{"compound": "rocksalt TiC", "system": "(100) facet", "method": "RPBE", "remark": "on (100), next to C and Ti", "dissociative adsorption barrier of gas-phase H₂ (RPBE) [eV]": 0.91, "RPBE transition-state energy for H₂ dissociation [eV]": 0.91, "dissociative chemisorption energy of H₂ with fragments on neighbouring sites at the RPBE level [eV]": 0.89}
{"compound": "trigonal Mg₅CdS₆", "space_group": "P31m, No. 157", "method": "r²SCAN", "hole self-trapping energy [eV]": 0.29, "depth of the hole polaron level [eV]": 1.57}
{"compound": "orthorhombic HgZn₃S₄", "space_group": "Pmn2₁, No. 31", "method": "r²SCAN", "enthalpy of formation [eV per atom]": -0.8}
{"compound": "NaCaMgFeSi4O12", "space_group": "C2", "method": "r2SCAN+U", "volume [Å³ per atom]": 11}
{"compound": "cubic HfZr₃C₄", "space_group": "Pm3̄m, No. 221", "method": "GGA-PBEsol", "theoretical E_g [eV]": 0.0}
{"compound": "La2Ta2(TeO4)(PO4)4(SO4)", "space_group": "P1", "method": "HSEsol", "volume [Å³ per atom]": 16}
{"compound": "orthorhombic Zn₂VO₄", "space_group": "Imma, No. 74", "system": "(001) facet", "method": "r²SCAN", "IP [eV]": 5.3}
{"compound": "orthorhombic KAsO₃", "space_group": "P2₁2₁2₁, No. 19", "method": "r²SCAN", "net spin moment [μB per atom]": 0.0}
{"compound": "O'3-NaNiO2", "space_group": "C2/m", "method": "r2SCAN+U+rVV10", "shear modulus G [GPa]": 83, "modulus of elasticity in tension [GPa]": 206}
{"compound": "Ba7ScW8O32", "space_group": "P1", "method": "B3LYP", "enthalpy of formation [eV per atom]": -2.9}
{"compound": "monoclinic C₅H₉ON", "space_group": "P2₁/c, No. 14", "method": "r2SCAN+rVV10", "shear modulus G [GPa]": 7, "modulus of elasticity in tension [GPa]": 19}
{"compound": "monoclinic InTaO₄", "space_group": "C2/m, No. 12", "method": "HSE", "theoretical E_g [eV]": 5.2}
{"compound": "triclinic Rh₃Ge₂Si", "space_group": "P1, No. 1", "method": "RPBE", "remark": "+0.15 eV on another face", "RPBE ΔE_ads(*H) [eV]": -0.10}
{"compound": "hexagonal TaOsSi", "space_group": "P6̄2m, No. 189", "method": "r²SCAN", "incompressibility [GPa]": 282}
{"compound": "tetragonal CaTh(AsO₄)₂", "space_group": "I4̄m2, No. 119", "method": "r²SCAN", "enthalpy of formation [eV per atom]": -2.5}
{"compound": "Zn2V2O7", "space_group": "Fd-3m", "method": "r²SCAN", "net spin moment [μB per atom]": 0.0}
{"compound": "double perovskite La₂ZnTiO₆", "method": "r²SCAN", "ε(0)": 39, "experiment": "static permittivity = 33.97 (polycrystal, microwave parallel-plate resonator)"}
{"compound": "rhombohedral As₂SeS₂", "space_group": "R3̄m, No. 166", "method": "optB86b-vdW", "mass per unit volume [g/cc]": 4.55, "energy relative to competing phases [meV atom⁻¹]": 53}
{"compound": "orthorhombic Ge₄Se₉", "space_group": "Pca2₁, No. 29", "method": "r2SCAN+rVV10", "depth of the hole polaron level [eV]": 0.69, "hole self-trapping energy [eV]": 0.16}
{"compound": "rhombohedral BiInSe₃", "space_group": "R3m, No. 160", "method": "r2SCAN+rVV10", "mass per unit volume [g/cc]": 6.85, "energy relative to competing phases [meV atom⁻¹]": 4, "cohesive energy [eV per atom]": 3.21}
{"compound": "trigonal AlSiCN", "space_group": "P3m1, No. 156", "system": "(112̄0) facet", "method": "the study of adsorption in HSE06+D4 (starting from r2SCAN's structures)", "adsorption energy of hydrogen from HSE06 with the D4 dispersion correction [eV]": -0.71}
{"compound": "orthorhombic Sr₂Pd", "space_group": "Pnma, No. 62", "system": "(101) facet", "method": "r²SCAN", "surface energy γ [J m⁻²]": 0.4}
{"compound": "tetragonal Mg₄HgS₅", "space_group": "I4̄, No. 82", "system": "(210) facet", "method": "r2SCAN+rVV10", "semilocal IP [eV]": 6.67, "semilocal electron affinity χ = E_vac − E_C [eV]": 3.78}
{"compound": "GeSiS4", "space_group": "I-4", "method": "r2SCAN+rVV10", "mass per unit volume [g/cc]": 2.81, "energy relative to competing phases [meV atom⁻¹]": -1, "cohesive energy [eV per atom]": 4.11}
{"compound": "monoclinic CoCr₄Sn₃(PO₄)₈", "space_group": "Cm, No. 8", "method": "r2SCAN+U", "volume [Å³ per atom]": 12}
{"compound": "tetragonal Sr₂CaTi₃O₉", "space_group": "P4/mmm, No. 123", "system": "(100) facet", "method": "r²SCAN", "surface energy γ [J m⁻²]": 1.2}
{"compound": "ScZr2N2", "space_group": "Immm", "system": "(010) surface", "method": "r²SCAN", "E_vac − E_F [eV]": 3.1}
{"compound": "half-Heusler YPdBi", "system": "(100) facet", "method": "r²SCAN", "E_vac − E_F [eV]": 3.5}
{"compound": "cubic HfNb₂Re", "space_group": "Fm3̄m, No. 225", "system": "(110) facet", "method": "r²SCAN", "surface energy γ [J m⁻²]": 2.3}
{"compound": "trigonal Zr₃C₂N", "space_group": "P3̄m1, No. 164", "system": "He interstitial", "method": "r²SCAN", "single-atom helium binding energy in the host [eV]": -3.64, "ΔV on adding one He atom [Å3]": 5.7, "ΔM_tot of the cell on adding one He atom [μB]": 0.00}
{"compound": "tetragonal AgAl₃As₂Se₂", "space_group": "P4̄m2, No. 115", "system": "(114) facet", "method": "HSE06, as a correction to r2SCAN+rVV10", "ionisation potential at the HSE06 level [eV]": 5.76, "depth of the HSE06 conduction band minimum below the vacuum level [eV]": 3.59}
{"compound": "orthorhombic BaDyCuTe₃", "space_group": "Cmcm, No. 63", "method": "r2SCAN+rVV10", "incompressibility [GPa]": 43}